First-principles data

Formula; Symmetry; Case; Theory; Remark; Result; measured
Zn5Cu4; I4/mmm; -; r²SCAN+D3(BJ); -; volume 12.3 Å³ per atom; -
ordered CdSnS1.5Se0.5; #8; on the lattice of Sn2Pb2S3Se; B1WC; -; computed smallest direct gap 1.410 eV; -
In3AlAs3Bi; #160; -; PET-MAD-S 1.6 (machine-learned potential); -; energy of formation -0.28 eV per atom; -
rutile-type iridium oxide; -; -3.6% biaxial strain in the (110) plane; PBEsol; -; volume 10.0 Å³ per atom; unstrained IrO2 (P42/mnm): volume 10.68 Å³/atom (diffraction)
YNi2Ga; #194; -; HSE06; -; computed band gap 0.00 eV; -
YbPdAg4; #216; -; r²SCAN; doubtful; density of states within about 0.2 eV of the Fermi level 1.367 states/eV per atom; -
AlB4N3P2; #160; -; PBEsol; -; lowest optical phonon at the zone centre (negative if imaginary) 152.6 cm⁻¹; -
Ta4AuC2As; #187; -; PET-OMat-S (machine-learned potential); without LO-TO splitting; top optical phonon 654 cm⁻¹; -
ScCoC2; #38; on the lattice of YCoC2; PBEsol; -; computed band gap 0.00 eV; -
Ce6IrO12; #148; -; PBEsol+SOC; -; net moment 0.14 μB per atom; -
Nb2MoO8; #1; -; optB86b-vdW; -; hole mass (harmonic mean over directions) 2.046 m_e; -
Mo2Ru; #139; -; PBEsol; -; energy of formation 0.23 eV per atom; -
ordered Mg0.4Cd0.2Hg0.2Zn0.2Se; #8; -; PBEsol; -; lowest optical phonon at the zone centre (negative if imaginary) 27.39 cm⁻¹; -
NbPt2Al3; #123; -; PET-OMAD-S (machine-learned potential); without LO-TO splitting; top optical phonon 350 cm⁻¹; -
Ti2V3Ni; #166; -; HSE06; -; volume 13.9 Å³ per atom; -
MoRh2Al; #123; -; PBEsol; -; bulk modulus 252 GPa; -
NaAlVO4; #82; -; r²SCAN; without LO-TO splitting; top optical phonon 874 cm⁻¹; -
NaAg2YCl6; #148; -; GW (G₀W₀@HSE06); -; computed smallest direct gap 5.905 eV; -
ScTi2InC; #123; -; N12; -; density of states within about 0.2 eV of the Fermi level 0.666 states/eV per atom; -
Bi2Te2O7; #12; -; r²SCAN; -; mean electron mass 0.69 electron masses; -
MoPd2; Cmcm; -; r²SCAN; -; resistivity at 300 K 16.3 μΩ cm; -
ordered K0.75Rb0.25Cl; #65; -; DD-RSH-CAM; -; computed smallest direct gap 9.012 eV; -
Y2ZnSnN4; #6; -; PBEsol; -; energy of formation -0.75 eV per atom; -
MgCuTeF; #129; -; HSE06; -; lowest optical phonon at the zone centre (negative if imaginary) 43.95 cm⁻¹; -
WIr2Ni; #139; -; r²SCAN; -; volume 13.7 Å³ per atom; -
CaAlYZn; P4mm; -; r²SCAN; -; "density of states within about 0.2 eV of the Fermi level 0.514 states/eV per atom; mean Fermi velocity 4.408 10⁵ m/s; Drude plasma energy (mean over directions) 3.829 eV; Drude plasma energy (in the basal plane) 3.997 eV; Drude plasma energy (along c) 3.468 eV; resistivity times mean free path, ρλ (mean over directions) 18.34 10⁻¹⁶ Ω m²"; -
Li3Zn; Fm-3m; -; WC; -; volume 16.2 Å³ per atom; -
CaLa2SiO6; #148; -; r²SCAN; -; volume 12.4 Å³ per atom; -
ordered In0.6Ga0.4P0.4Sb0.6; #160; -1% uniaxial strain along [0001]; r²SCAN; -; mean transverse strain 0.239 %; -
9R-BaRuO3; R-3m; -2.4% uniaxial strain along [11-20]; HSE06; -; computed band gap 0.00 eV; -
SrYAl4; #216; -0.5% biaxial strain in the (110) plane; r²SCAN+SOC; -; "density of states within about 0.2 eV of the Fermi level 0.540 states/eV per atom; energy relative to the unstrained cell 0.473 meV/atom; mean in-plane stress, positive in tension -0.754 GPa"; -
ordered Hf1.5Ti0.5CN; #123; -; PBEsol; -; energy of formation -1.46 eV per atom; -